PBEsol predicts that Lu2S2Se (space group Immm) (remark: without LO-TO splitting) has an ω_max(Γ) of 318 cm^-1.

PET-OMat-S (machine-learned potential) gives RbMgBi (space group P4/nmm) an incompressibility of 18 GPa.

r2SCAN+rVV10 gives MnCo2Ga3 (space group P4/mmm) ((110) biaxial strain, ε = -3.6%) a D(E) averaged from about 0.2 eV below to about 0.2 eV above EF of 0.351 states/eV per atom, a spin polarization P close to the Fermi level of -11.47 %, a highest spin magnetic moment among all atomic sites of 2.975 Bohr magnetons, a strain-induced change in total energy of 29.98 meV atom⁻¹ and an average of the two in-plane principal stresses (tension taken as positive) of -11.85 GPa.

PBEsol predicts that MgPt2Ga (space group P4/mmm) has a formation energy per atom of -0.76 eV atom⁻¹.

HISS+SOC gives BaSrIn4O8 (space group Pm) an electron effective mass m* of 0.34 m_e.

SevenNet-l3i5 (machine-learned potential) predicts that Cs3PS3 (space group R3m) has an incompressibility of 15 GPa.

rev-vdW-DF2 predicts that barium calcium tungstate (space group C2/m) has an atomic volume of 15.0 A^3/atom. Experiment gives Ba2CaWO6 (I4/m) a volume of 14.81 Å³/atom (diffraction).

HSE06+D3(BJ) gives Sn3TeSe5 (space group P3m1) an atomic volume of 25.5 A^3/atom.

HSE06 predicts that Sc2SnSe4 (space group C2/m) has a computed lowest direct band-gap energy E_dir of 1.489 eV.

r2SCAN gives lanthanum ditelluride (space group P2_1/c) (remark: without LO-TO splitting) an ω_max(Γ) of 150 cm^-1.

r2SCAN predicts that ZnY2O4 (space group Fd-3m) has an atomic volume of 14.2 A^3/atom.

HSE06 predicts that LiRhAl2 (space group Fm-3m) has a computed bandgap energy of 0.00 eV.